Simulation summary

r2SCAN meta-GGA run on B2 RhAl [Pm-3m] finished: ω_p = 5.0 eV, root-mean-square Fermi velocity = 0.76 ×10⁶ m/s, sum of the spin-up and spin-down DOS at the Fermi energy = 0.22 per eV per atom, λ = 0.12, λ_tr = 0.10, λ_tr-weighted median phonon energy = 20 meV
r2SCAN meta-GGA run on HfZn2Sn [P4/mmm] finished: ω_p = 5.9 eV, root-mean-square Fermi velocity = 0.89 ×10⁶ m/s, sum of the spin-up and spin-down DOS at the Fermi energy = 0.30 per eV per atom, λ = 0.34, λ_tr = 0.35, λ_tr-weighted median phonon energy = 13 meV
r2SCAN meta-GGA run on La2RhIn8 [P4/mmm] finished: plasma frequency along the a axis = 5.1 eV, plasma energy along the c axis = 3.2 eV
r2SCAN meta-GGA run on LiTbCu2P2 [P-3m1] finished: ω_p = 2.0 eV, root-mean-square Fermi velocity = 0.64 ×10⁶ m/s, logarithmic average phonon frequency ω_log = 16 meV, root-mean-square phonon energy ħω_2 weighted by electron–phonon coupling = 22 meV, product λ⟨ω²⟩ of electron-phonon coupling strength and mean-square phonon energy = 61 meV², λ-weighted median phonon energy = 15 meV
r2SCAN meta-GGA run on MgAl2 [I4_1/amd] finished: ω_p = 8.9 eV, root-mean-square Fermi velocity = 1.19 ×10⁶ m/s, logarithmic average phonon frequency ω_log = 23 meV, root-mean-square phonon energy ħω_2 weighted by electron–phonon coupling = 26 meV, product λ⟨ω²⟩ of electron-phonon coupling strength and mean-square phonon energy = 310 meV², λ-weighted median phonon energy = 25 meV
r2SCAN meta-GGA run on Nb4NiP [P4/mcc] finished: ω_p = 3.0 eV, root-mean-square Fermi velocity = 0.27 ×10⁶ m/s, sum of the spin-up and spin-down DOS at the Fermi energy = 0.75 per eV per atom, λ = 0.53, λ_tr = 0.57, λ_tr-weighted median phonon energy = 19 meV
r2SCAN meta-GGA run on B20 NiSi finished: ω_p = 2.9 eV, root-mean-square Fermi velocity = 0.36 ×10⁶ m/s, logarithmic average phonon frequency ω_log = 17 meV, root-mean-square phonon energy ħω_2 weighted by electron–phonon coupling = 23 meV, product λ⟨ω²⟩ of electron-phonon coupling strength and mean-square phonon energy = 130 meV², λ-weighted median phonon energy = 18 meV; vs experiment: NiSi (Pnma): plasma energy 3.8 eV (Drude fit to optical constants)
r2SCAN meta-GGA run on AgAl2 [P-3m1] finished: ω_p = 8.1 eV, root-mean-square Fermi velocity = 1.28 ×10⁶ m/s, logarithmic average phonon frequency ω_log = 21 meV, root-mean-square phonon energy ħω_2 weighted by electron–phonon coupling = 26 meV, product λ⟨ω²⟩ of electron-phonon coupling strength and mean-square phonon energy = 200 meV², λ-weighted median phonon energy = 24 meV
r2SCAN meta-GGA run on TbZnSn [P6_3/mmc] finished: plasma frequency along the a axis = 2.6 eV, plasma energy along the c axis = 1.6 eV
PBEsol with spin–orbit coupling run on Ir2ZrIn [I4/mmm] finished: ω_p = 5.0 eV, root-mean-square Fermi velocity = 0.78 ×10⁶ m/s, sum of the spin-up and spin-down DOS at the Fermi energy = 0.27 per eV per atom, λ = 0.19, λ_tr = 0.21, λ_tr-weighted median phonon energy = 13 meV
r2SCAN meta-GGA run on SmPdZn [P-62m] finished: ω_p = 3.8 eV, root-mean-square Fermi velocity = 0.40 ×10⁶ m/s, sum of the spin-up and spin-down DOS at the Fermi energy = 0.71 per eV per atom, λ = 0.68, λ_tr = 0.70, λ_tr-weighted median phonon energy = 10 meV
r2SCAN meta-GGA run on YZn3 [Pnma] finished: plasma frequency along the a axis = 3.8 eV, plasma energy ħω_p in the b direction = 4.2 eV, plasma energy along the c axis = 3.2 eV